{"compound": "CaCrMnP2", "space_group": "I-4m2, #119", "system": "-3% equibiaxial strain in (100)", "method": "PET-OMat-S (machine-learned potential)", "mean atomic volume [Å³ per atom]": 15.1}
{"compound": "GaAl3As3Sb", "space_group": "P3m1, #156", "method": "optB88-vdW", "mean atomic volume [Å³ per atom]": 25.3}
{"compound": "wurtzite-stannite Cu2ZnSiS4", "method": "PET-MAD-S 1.6 (machine-learned potential)", "mean atomic volume [Å³ per atom]": 17.9, "observed": "volume = 18.26 Å³/atom (296 K, diffraction)"}
{"compound": "TaMo6", "space_group": "R-3m", "method": "r²SCAN", "mean atomic volume [Å³ per atom]": 15.9}